First-principles data

cubic barium yttrium tantalate; r2SCAN meta-GGA; volume: 15.1 Å3/atom
neodymium ditelluride [P4/nmm]; LAK; volume: 32.7 Å3/atom [observed: volume 29.30 Å³/atom (diffraction)]
BaFe2Se3 [Pnma]; r2SCAN0; volume: 27.1 Å3/atom [observed: volume 25.21 Å³/atom (300 K, diffraction)]
monoclinic boron trisulfide; optB88-vdW; volume: 19.8 Å3/atom [observed: volume 20.04 Å³/atom (diffraction)]
Cs2CdGe3Se8 [P2_12_12_1]; PBE0; volume: 34.5 Å3/atom [observed: volume 31.10 Å³/atom (293 K, diffraction)]
RbBa2P5O15 [Pc]; MS2; volume: 15.2 Å3/atom [observed: volume 14.94 Å³/atom (173 K, diffraction)]
alpha-InCl [P213]; vdW-DF2; volume: 34.8 Å3/atom [observed: volume 29.56 Å³/atom (diffraction)]
YAg [Pm-3m]; LAK; volume: 25.5 Å3/atom [observed: volume 23.70 Å³/atom (diffraction)]